At the r²SCAN+rVV10 level, NaF2 (C2/m) shows a volume of 12.6 Å³ per atom.
According to r²SCAN+rVV10, vacancy-ordered double perovskite Cs2SnI6 has a volume of 43.5 Å³ per atom. In experiments on Cs2SnI6 (Fm-3m), the volume is 43.67 Å³/atom (293 K, diffraction).